Within BEEF-vdW, Pd4In3 (space group R-3) is found to have a density of states within about 0.4 eV of the Fermi level of 0.371 states/eV per atom. Within r²SCAN, a (100) slab of Na5InS4 (space group P2_1/m) (t_film = 13.4 Å) is found to have an electron affinity of 2.07 eV. Within r²SCAN, Ga substituting for In in a sheet of InS (1 in 18) is found to have an ionization potential of 6.53 eV. Zn substituting for Bi (site 2 of 2) in BiTaO4 (space group P-1) (1 in 4) was studied in HSE, where its calculated widest gap near the Fermi level equals 3.467 eV, its calculated gap between filled and empty levels equals 0.427 eV, its net spin moment of the cell equals 1 μB and its largest spin moment on one atom equals 0.206 μB. Experimentally, undoped BiTaO4 (P-1) has a band gap of 3.06 eV (powder, UV-vis diffuse reflectance). NiPdTl12 (space group I4/mmm) was studied in r²SCAN, where its density of states within about 0.4 eV of the Fermi level equals 0.490 states/eV per atom. Within r²SCAN, Al4GaN3As2 (space group P1) is found to have a formation energy of -0.81 eV per atom. A neutral molybdenum vacancy defect (Vac_Mo) (site 1 of 2) in HfNbMo2N4 (space group P3m1) (supercell of 32 atoms) was studied in GGA-PBEsol, where its density of states within about 0.4 eV of the Fermi level equals 0.417 states/eV per atom. Within mBEEF, a (100)-oriented film of Nb8V2Mo (~8 Å thick, indexed on the ordered crystal's axes, outermost V replaced by Ti) is found to have a work function of 3.60 eV. Within LDA, phosphorus replacing selenium (P_Se) (site 3 of 4) in Cd2HgSe2Te (space group Cm) (on 1 of 12 sublattice sites) (remark: doubtful: it includes the strain energy of another functional's geometry) is found to have a substitution energy of 1.38 eV. Within r²SCAN+rVV10, iridium replacing cobalt (Ir_Co) (site 1 of 8) in NbVCo2Ge2 (space group Pm) (on 1 of 16 sublattice sites) (remark: doubtful: it includes the strain energy of another functional's geometry) is found to have a substitution energy of -0.05 eV. Niobium replacing molybdenum (Nb_Mo) (site 3 of 3) in WMo6 (space group I4/mmm) (doped with 8.33% niobium) was studied in r²SCAN+D3(BJ)+SOC, where its density of states within about 0.4 eV of the Fermi level equals 0.538 states/eV per atom. A (11-20) slab of LaPdGaAl (space group R3m) (t_film = 8.5 Å) was studied in HSE, where its density of states within about 0.2 eV of the Fermi level equals 0.567 states/eV per atom.